r²SCAN+D3 run on Pb2Pd (space group No. 140) finished: energy of formation = -0.22 eV per atom
BEEF-vdW run on zinc-blende ZnS (space group No. 216) finished: energy of formation = -0.84 eV per atom [expt.: formation enthalpy = -49.2 kcal/mol, or -1.07 eV/atom (zinc blende, 298 K)]
r²SCANh run on fluorite CdF2 finished: energy of formation = -2.53 eV per atom [expt.: formation enthalpy = -700.4 kJ/mol (298 K, fluorine bomb calorimetry)]
r2SCAN run on dolomite CaMgC2O6 (space group No. 148) finished: energy of formation = -2.33 eV per atom [expt.: formation enthalpy = -2326.3 kJ/mol (dolomite, 298 K)]
HSE06 run on eta-TiNi3 (space group P63/mmc) finished: energy of formation = -0.41 eV per atom [expt.: formation enthalpy = -140.3 kJ/mol]
r²SCAN+rVV10 run on MnPSe3 (space group R-3) finished: energy of formation = -0.51 eV per atom
PBEsol run on alpha-FeP4 finished: energy of formation = -0.49 eV per atom
r²SCAN0 run on MnSO4 (space group No. 63) finished: energy of formation = -1.88 eV per atom [expt.: formation enthalpy = -254.6 kcal/mol (298 K, evaluated from literature data)]
HSEsol run on ThOSe (space group No. 129) finished: energy of formation = -3.20 eV per atom
optB86b-vdW run on rock-salt YN (space group Fm-3m) finished: energy of formation = -1.94 eV per atom [expt.: formation enthalpy = -71.5 kcal/mol (fcc, 298 K)]
r2SCAN run on tetragonal Cd3P2 finished: energy of formation = -0.15 eV per atom [expt.: formation enthalpy = -113 kJ/mol (298 K)]
AM05 run on rock-salt RbBr (space group No. 225) finished: energy of formation = -1.73 eV per atom [expt.: formation enthalpy = -389.2 kJ/mol, or -2.017 eV/atom (298 K)]
r²SCAN+D3 run on Zn2MoO7Te (space group No. 4) (remark: D3 may have made this false) finished: energy of formation = -1.70 eV per atom
vdW-DF3-opt2 run on LuNiSi3 (space group Cmmm) finished: energy of formation = -0.66 eV per atom
PBEsol run on Hg6Cs2S7 (space group No. 102) finished: energy of formation = -0.46 eV per atom
r²SCANh run on CaAl2Si2O7(OH)2·H2O (space group Cmcm) finished: energy of formation = -2.59 eV per atom [expt.: formation enthalpy = -4858.5 kJ/mol for CaAl2Si2O8(H2O)2 (lawsonite)]
r²SCAN-L run on Nd3Te4 (space group I-43d) finished: energy of formation = -1.60 eV per atom
r²SCANh run on AlB2-type CrB2 (space group No. 191) finished: energy of formation = -0.30 eV per atom [expt.: formation enthalpy = -30 kcal/mol (298 K)]
vdW-DF2 run on post-perovskite PtCaO3 finished: energy of formation = -1.90 eV per atom
r²SCAN-L run on BiAgCs2Cl6 double perovskite (space group No. 225) finished: energy of formation = -1.55 eV per atom
r²SCANh run on chalcopyrite GaAgSe2 (space group No. 122) finished: energy of formation = -0.59 eV per atom [expt.: formation enthalpy = -0.6203 eV/atom (298 K, EMF)]
HSE06+D3 run on rock-salt BaO finished: energy of formation = -2.75 eV per atom [expt.: formation enthalpy = -553.5 kJ/mol (NaCl type, 298 K)]
optB86b-vdW run on MgBaF4 (space group No. 36) finished: energy of formation = -3.88 eV per atom
HSE06+D3 run on NaBa2Cu3S5 (space group C2/m) finished: energy of formation = -1.26 eV per atom
PBE run on Mo2K2O7 (space group No. 2) finished: energy of formation = -2.10 eV per atom
optB86b-vdW run on Al2Mg3Si3O12 (space group No. 230) finished: energy of formation = -3.03 eV per atom [expt.: formation enthalpy = -6286.5 kJ/mol, or -3.2578 eV/atom (pyrope, 298 K, assessed for consistency with phase equilibria)]
RPBE run on ZnCs2Ge3S8 (space group No. 14) (remark: it relaxed far from the starting structure) finished: energy of formation = -0.72 eV per atom
vdW-DF-cx run on A15 Nb3Ge finished: energy of formation = -0.32 eV per atom
HSE06+D3 run on double perovskite FeNaCs2Cl6 finished: energy of formation = -1.90 eV per atom
HSE06 run on full-Heusler GaVMn2 finished: energy of formation = -0.35 eV per atom
HSE06, corrected for spin-orbit coupling run on berthierite (FeSb2S4) (space group No. 62) finished: energy of formation = -0.40 eV per atom [expt.: formation enthalpy = -256.2 kJ/mol (298.15 K, critical compilation of equilibrium and calorimetric data)]
r²SCANh run on WAl4 (space group Cm) finished: energy of formation = -0.18 eV per atom